We ran DFT (PBEsol) on the (100) surface of D023 ZrAl3 [I4/mmm] (6.0 Å film) and found that its N(E) within ~0.2 eV of E_F is 0.688 states/eV per atom.
We ran revPBE on SrHfRu2Si2 [P4mm] and found that its N(E) within ~0.4 eV of E_F is 0.654 states/eV per atom.
When Al2 As2 Ga2 N1 P1 [Cm] is calculated with DFT (PBE), the mixing energy relative to Ga₂Al₂NP₃ and Ga₂Al₂NAs₃ in the Cm structure is 22.46 meV atom⁻¹.
We ran HSE06@PBE on a sheet of rhombohedral bismuth selenide (2 layers) and found that its calculated band-gap energy is 0.84 eV. In experiments on Bi2Se3 (tetradymite-type layered, R-3m), the optical gap is 0.58 eV (few layers, film, 4 layers, optical absorption).
When the Co_Si defect (next to 1 Ge and 3 Si) in Ge1 Si1 [P1̄] (1 in 16) is calculated with DFT (PBE) (remark: doubtful: the moment doesn't fit the electron count, so bands are partly filled on this k-mesh), the total spin moment m_s of the cell is 0.641 μ_B and the highest spin magnetic moment among all atomic sites is 0.243 μ_B.
When Ag3 Li1 O2 [R3̄m] is calculated with DFT (PBEsol), the K_0 is 73 GPa.
When copper indium oxide [P3m1] is calculated with DFT (PBE), the average volume per atom is 14.6 Å³/atom. Measurements on CuInO2 (R-3m) find a volume of 13.60 Å³/atom (diffraction).
When indium monoselenide [Pnnm] is calculated with DFT-LDA (remark: doubtful: it relaxed to a cell whose proportions differ from the given one's by over 8%), the average volume per atom is 24.7 Å³/atom.
We ran HSE06 hybrid DFT on S1 Se5 Sn2 Zr1 [P3m1] and found that its calculated maximum bandgap in the neighbourhood of the Fermi energy is 1.087 eV and its calculated highest occupied to lowest unoccupied eigenvalue gap is 1.087 eV.
When the Va_Pt[0] defect in C15 NaPt₂ [Fd3̄m] (24-atom cell) is calculated with r2SCAN meta-GGA, the average displacement of first-nearest-neighbor atoms away from the defect site is 0.054 Å and the maximum host-atom displacement is 0.096 Å.
We ran PBE+D3(BJ) on a sheet of Bi3 Sb1 Te6 [Pm] (1 layer) and found that its calculated E_g^dir is 1.185 eV.
We ran HSE06 hybrid DFT on a sheet of Ga3TeSeS and found that its calculated band-gap energy is 2.53 eV.
We ran DFT-LDA on Bi1 La1 Se4 Y2 [P4/mmm] and found that its ΔH_f is -1.43 eV/atom.
When a (112̄0) slab of Ag1 C2 K1 Mo2 [P6̄m2] (7.8 Å film) is calculated with DFT (PBEsol), the ⟨d_NN⟩ is 2.223 Å, the film thickness (nucleus to nucleus) is 7.869 Å and the minimum interatomic distance is 1.863 Å.
We ran PBE+D3(BJ) on a sheet of Mo2 S1 Se2 Te1 [P2₁/m] (1 layer) (remark: doubtful) and found that its VBM depth below vacuum is 5.07 eV.
We ran DFT (PBE) on triiron silicide [Pm3̄m] and found that its ΔH_f is -0.25 eV/atom. Experiment gives Fe3Si (Fm-3m) a formation enthalpy of -93.8 kJ/mol, or -0.243 eV/atom (298 K).
We ran r2SCAN meta-GGA on O6 Sr2 Ta1 V1 [P4/mmm] and found that its calculated band-gap energy is 0.00 eV.
When the Hᵢ[0] defect in Mo1 N2 Ta1 [P3m1] (32-atom cell) is calculated with PW91, the N(E) within ~0.4 eV of E_F is 0.312 states/eV per atom.
When the (001) surface of BiSeCl [Pnma] (15.0 Å film) is calculated with AM05, the VBM depth below vacuum is 5.84 eV.
We ran DFT (PBEsol) on a (101̄0) slab of Co1 Pd1 [P6₃/mmc] (9.2 Å film) and found that its ⟨d_NN⟩ is 2.506 Å, its film thickness (nucleus to nucleus) is 8.318 Å and its minimum interatomic distance is 2.455 Å.
When the (100) surface of Li2ScInO4 [I-4m2] (4.2 Å film) is calculated with DFT (PBE), the VBM depth below vacuum is 5.31 eV.
When a (110) slab of Nb1 Si4 Ti1 [F222] (8.3 Å film) is calculated with DFT (PBEsol), the work function φ is 4.26 eV.
We ran r2SCAN meta-GGA on a (110) film of ScInN2 (about 9 Å thick ({100} on the underlying cubic axes)) and found that its electron affinity χ is 3.43 eV.
We ran DFT (PBE) on Cd1 In4 O8 Zn1 [F4̄3m] and found that its aggregate shear-wave velocity V_S is 2.741 km s⁻¹ and its elastic Debye temperature θ_D is 380.6 K.
We ran SevenNet-0 (machine-learned potential) on a (010) slab of Fe4 Ni1 [Fmmm] (8.0 Å film) and found that its γ_surf is 1.46 J/m^2.
When the Br_Se defect (next to 1 Mg and 3 Zn) in Mg1 Se2 Zn1 [P3m1] (under -0.8% of biaxial strain in the (0001) plane, 1 in 18) is calculated with MACE-MPA-0 (machine-learned potential), the energy of substitution is 0.08 eV.
When a sheet of Cd1 Ge1 I4 [Pm] (3 layers) is calculated with PBE+D3(BJ), the ⟨d_NN⟩ is 3.000 Å, the thickness between the outermost atoms is 17.30 Å and the average interlayer distance d is 6.890 Å.
We ran r2SCAN meta-GGA on a sheet of WMoTe4 [C2/m] (1 layer) and found that its VBM depth below vacuum is 4.91 eV.
When Al2 As1 P1 [Pmn2₁] is calculated with DFT-LDA, the K_0 is 81 GPa.
We ran PET-MAD-S 1.6 (machine-learned potential) on W2S3O3 [Fmmm] and found that its elastic Debye temperature θ_D is 409.7 K.
When Au substituting for Cu in MgCuAl2 [Cmcm] (1 in 8) is calculated with DFT (PBE) (remark: doubtful: it includes the strain energy of another functional's geometry), the energy of substitution is -0.70 eV.
We ran PW91 on Ir1 O4 Rh1 [Cmmm] (remark: doubtful: it includes the strain energy of another functional's geometry) and found that its ΔH_f is -0.90 eV/atom.